Simulation summary

r2SCAN+D3(BJ)-ATM predicts that rhombohedral CsLaTe2 (R-3m) has a calculated energy band gap of 2.0 eV.

GGA-PBEsol gives a (001)-oriented film of nickel monosilicide (t ≈ 8 Å, outermost Ni atoms replaced with Co) a calculated energy band gap of 0.0 eV.

MVS gives a (001)-oriented film of BaCaSn (around 10 Å in thickness) a calculated energy band gap of 0.9 eV.

r²SCAN predicts that orthorhombic Zr2NbTi3Ge2Si (Amm2) has a calculated energy band gap of 0.0 eV.

HSEsol gives the (0001) surface of U2N3 (P-3m1) (11.3 Å film) a calculated energy band gap of 0.0 eV.

GW (G0W0@PBEsol) gives PtSnWS6 (C2) a calculated energy band gap of 0.6 eV.

HSE gives LaScP (I4/mmm) a calculated energy band gap of 0.0 eV.

HSE gives a (10-10)-oriented hexagonal Sc3RhGa3Si2 surface (P-62m) (17.0 Å thin film) a calculated energy band gap of 0.0 eV.

r²SCAN gives the (11-20) surface of La2Pt3PdSn2 (P3m1) (6.9 Å film) a calculated energy band gap of 0.0 eV.

HISS predicts that a (100)-oriented orthorhombic Pb3Sn2SeTe4 surface (Imm2) (8.9 Å thin film) has a calculated energy band gap of 1.0 eV.

r2SCAN+D3(BJ) gives a (10-11)-oriented trigonal BaAl2Ti2O8 surface (P-3) (8.2 Å thin film) a calculated energy band gap of 4.7 eV.

r²SCAN gives monoclinic SrAg2 (C2/c) a calculated energy band gap of 0.0 eV.

HSE predicts that orthorhombic MgZnIn4Si2N8 (Amm2) has a calculated energy band gap of 2.2 eV.

HISS gives tetragonal Au2BrI (P42cm) a calculated energy band gap of 2.6 eV.

mTASK gives a 2D slab of CdI2-type cobalt(II) bromide (1 monolayer) a calculated energy band gap of 2.5 eV. When CoBr2 (P-3m1) is measured, the band gap is 3.0 eV (film, 1 layer, scanning tunnelling spectroscopy).

DD-r2SCANH predicts that trigonal Sn2BO3Br (P321) has a calculated energy band gap of 3.9 eV.